Simulation summary

CsKPbF6 in P3m1 (biaxially strained by -3% in the (0001) plane, cell otherwise fixed) was studied in PBEsol, where its energy relative to the unstrained cell equals 6.498 meV/atom and its mean in-plane stress, positive in tension equals -2.075 GPa.
La2Pb2SO3Cl2 in Pm was studied in r2SCAN, where its highest zone-centre vibration of the computed cell equals 451.7 cm⁻¹.
Ag3Mg2BiO6 in C2/m was studied in MACE-MPA-0 (machine-learned potential), where its shear modulus (Hill average) equals 31.40 GPa, its Young's modulus (Hill average) equals 83.94 GPa, its Poisson's ratio (Hill average) equals 0.336, its longitudinal speed of sound in a polycrystal equals 4.389 km/s, its transverse speed of sound in a polycrystal equals 2.179 km/s and its elastic Debye temperature equals 300.9 K.
BaLaCuO4 in I4mm (+3% biaxial strain in the (001) plane, other dimensions held) was studied in AM05, where its calculated band gap equals 0.00 eV.
Experimentally, LiNbO3 (R3c) has an optical gap of 3.72 eV (single crystal, undoped). Within LDA, trigonal LiNbO3 (uniaxial strain ε = -1.2% along [0001]) is found to have a calculated band gap of 3.54 eV.
Within r2SCAN, Mg6NbV2Pb3 in C2/m is found to have a net magnetic moment of 0.31 μB/atom.
Within MACE-MPA-0+D3(BJ) (machine-learned potential), HfZrTiS6 in Cm is found to have a shear modulus (Hill average) of 25.59 GPa, a Young's modulus (Hill average) of 64.47 GPa, a highest zone-centre vibration of the computed cell of 343.4 cm⁻¹ and a Poisson's ratio (Hill average) of 0.260.
Within PBEsol, Sc2ZnGeO6 in R3 (under +3.6% shear between [11-20] and [1-100]) is found to have an energy relative to the unstrained cell of 3.071 meV/atom and a shear stress of 2.520 GPa.
Within r2SCAN, BaAgBr3 in C2/m is found to have a static dielectric constant of 7.5.
Within PET-OMat-S (machine-learned potential), Hf3ZrPd2 in P4mm (remark: without LO-TO splitting) is found to have a highest zone-center phonon frequency of 181 cm-1.
YCo4Ga in F-43m (-2% uniaxial strain along [001]) was studied in r2SCAN (remark: without LO-TO splitting), where its highest zone-center phonon frequency equals 290 cm-1.
Experiment gives unstrained BS (rhombohedral layered r-BS, R-3m) a highest zone-centre phonon of 1041 cm⁻¹ (powder, Raman scattering). BS in P-3m1 (with the lattice vectors of BSe) was studied in rVV10 (remark: without LO-TO splitting), where its highest zone-center phonon frequency equals 995 cm-1.
Within r2SCAN, MgHg2S3 in Cc (+1.2% uniaxial strain along [010]) (remark: without LO-TO splitting) is found to have a highest zone-center phonon frequency of 345 cm-1.
Within r2SCAN, Au3Sn6Bi2Sb in C2/m is found to have a formation energy of 0.00 eV/atom.
Within PBEsol, Cs3Rb5S4 in Pm is found to have a bulk modulus of 15 GPa.
Within HISS+SOC, TaNbSi3C5 in P3m1 (P = 4.5 GPa) is found to have a calculated band gap of 0.00 eV.